With DFT (r2SCAN), we obtain for Lu2CdO4 (Fd-3m, cubic) a volume per atom of 14.6 Å3/atom.

With DFT (r2SCAN), we obtain for Rb2TiSiO5 (Cm, monoclinic) a volume per atom of 18.8 Å3/atom.

With DFT (r2SCAN), we obtain for Re5OsC2 (P-3m1, trigonal) a volume per atom of 12.3 Å3/atom.

Calculations on ScHfFe4 (P63mc, hexagonal) with DFT (r2SCAN) yield a volume per atom of 14.6 Å3/atom.

In experiments on Na3AsS3 (P213), the volume is 22.45 Å³/atom (diffraction). With DFT (PBE), we obtain for Na3AsS3 (R3c) a volume per atom of 23.9 Å3/atom.

With DFT (r2SCAN), we obtain for VBe2 (Fd-3m, cubic) a volume per atom of 9.6 Å3/atom.

Experimentally, TiO2 (I41/amd) has a volume of 11.36 Å³/atom (diffraction). With r2SCANh, we obtain for anatase titanium dioxide (I41/amd, tetragonal) a volume per atom of 11.3 Å3/atom.

Calculations on HfTi4In5 (P4/m, tetragonal) with DFT (PBEsol) yield a volume per atom of 18.9 Å3/atom.

As measured, Ba5Nb4O15 (P-3m1) has a volume of 14.28 Å³/atom (298 K, diffraction). Calculations on hexagonal perovskite Ba5Nb4O15 with hybrid DFT (HSE06) yield a volume per atom of 14.3 Å3/atom.

With DFT (r2SCAN), we obtain for MnFePt2 (I4/mmm, tetragonal) a volume per atom of 14.3 Å3/atom.

Calculations on AgPaF6 (R-3m, rhombohedral) with DFT (r2SCAN) yield a volume per atom of 15.8 Å3/atom.

Calculations on Sr2Bi2O5 (Pnma) with DFT (r2SCAN) yield a volume per atom of 19.0 Å3/atom.

With r2SCAN+rVV10, we obtain for Mn(OH)4 (Pc, monoclinic) a volume per atom of 7.0 Å3/atom.

Calculations on Li2GeIrO6 (R3, rhombohedral) with DFT (r2SCAN) yield a volume per atom of 10.2 Å3/atom.

With r2SCAN+U+rVV10, we obtain for WBI2Cl4 (Pmma, orthorhombic) a volume per atom of 30.7 Å3/atom.

Calculations on TaI2Cl2 (Immm, orthorhombic) with r2SCAN+rVV10 yield a volume per atom of 30.5 Å3/atom.

Calculations on U2Ni2Sn (P4/mbm) with DFT (r2SCAN) yield a volume per atom of 19.7 Å3/atom.

Calculations on Ag2NiVS4 (P-42c, tetragonal) with DFT (r2SCAN) yield a volume per atom of 23.5 Å3/atom.

Calculations on SrCuF5 (C2/c, monoclinic) with DFT (r2SCAN) yield a volume per atom of 15.3 Å3/atom.

With HSEsol, we obtain for NaCd2GaTe4 (I-4m2, tetragonal) a volume per atom of 32.5 Å3/atom.

Calculations on Cs2Pd3Se4 (R-3m, rhombohedral) with DFT (r2SCAN) yield a volume per atom of 31.1 Å3/atom.

Calculations on SrHgSn (P63mc, hexagonal) with DFT (r2SCAN) yield a volume per atom of 29.3 Å3/atom.

Calculations on WICl (P1, triclinic) (ISPIN = 1) with r2SCAN+rVV10 yield a volume per atom of 27.6 Å3/atom.

Experimentally, LaOF (R-3m) has a volume of 15.96 Å³/atom (diffraction). With vdW-DF3-opt2, we obtain for rhombohedral lanthanum oxyfluoride a volume per atom of 15.8 Å3/atom.